Formula	Symmetry	Case	Theory	Remark	Result	expt.
AuGaO₂	P4mm, No. 99	-	rev-vdW-DF2	-	heat of formation -0.41 eV/atom	-
ordered In₀.₅Ga₀.₅Sb₀.₅As₀.₅	P3m1, No. 156	-	PET-MAD-S 1.6 (machine-learned potential)	-	elastic stiffness constant C44 23.64 GPa; Poisson's ratio from the Hill-averaged bulk and shear moduli 0.269; hardness (Vickers, empirical estimate) 4.341 GPa; vL (polycrystal) 4.059 km s⁻¹; vt (polycrystal) 2.282 km s⁻¹; ΘD (elastic) 247.0 K	-
AsScS₃	-	two-dimensional structure	PBE+D3(BJ)	-	ionization potential (IP) 6.28 eV	-
LiBi	P4/mmm	at 1 GPa	CHGNet 0.3.0 (machine-learned potential)	without LO-TO splitting	maximum zone-center phonon frequency (no LO-TO splitting) 138 cm-1	-
TiCoPtAl	P4mm	-	MACE-MPA-0 (machine-learned potential)	-	bulk elastic modulus 185 GPa	-
Mg3H4O5	P-3m1	-	MACE-MPA-0+D3(BJ) (machine-learned potential)	-	heat of formation -2.11 eV/atom	-
wurtzite BeSe	-	-	DFT-PBEsol	-	volume per atom 16.9 Å^3/atom	-
Au₂In₃Sb	R3m, No. 160	-	r2SCAN+D3(BJ)	-	mean density of states in a window of roughly ±0.2 eV centred on EF 0.338 states/eV per atom	-
ordered YTa₀.₅Nb₀.₅O₄	P2, No. 3	-	HSE06@PBE	-	computed band-gap energy 5.55 eV	-
La₂PbTiO₆	I4/m, No. 87	-	DFT-PBE	-	volume per atom 14.9 Å^3/atom	-
Ta₂O₅	Cmmm, No. 65	-	DFT-PBEsol	-	lowest optical-branch frequency at the BZ center (negative for an imaginary mode) 10.12 cm-1	-
B2 FeCo	-	-	DFT-PBE	-	elastic stiffness constant C44 130.4 GPa; largest local magnetic moment (spin contribution) 2.769 Bohr magnetons; Poisson's ratio from the Hill-averaged bulk and shear moduli 0.293; vL (polycrystal) 6.156 km s⁻¹; vt (polycrystal) 3.333 km s⁻¹; ΘD (elastic) 491.1 K	ordered moment = 3 μB (CuZn type, for Fe, ordered state)
ordered In₀.₅Ga₀.₅N	P4̄m2, No. 115	biaxially strained by +0.5% in the (001) plane	r2SCAN+D4	-	energy difference ΔE with respect to the unstrained lattice 0.403 meV per atom; average in-plane stress (σxx + σyy)/2 (tensile > 0) 0.967 GPa	-
diamond (C)	-	under 9 GPa pressure	WC	-	volume per atom 5.6 Å^3/atom	C (Fd-3m) at ambient pressure: volume = 5.67 Å³/atom (313 K, diffraction)
In₂AlAsSb₂	P3m1, No. 156	under 4 GPa pressure	SevenNet-l3i5+D3(BJ) (machine-learned potential)	-	volume per atom 28.8 Å^3/atom	-
K3NaS2O8	P-3m1	-	DFT-PBEsol	-	elastic stiffness constant C33 71.64 GPa; elastic stiffness constant C44 17.85 GPa; Poisson's ratio from the Hill-averaged bulk and shear moduli 0.251; vL (polycrystal) 4.776 km s⁻¹; vt (polycrystal) 2.755 km s⁻¹; ΘD (elastic) 373.1 K	-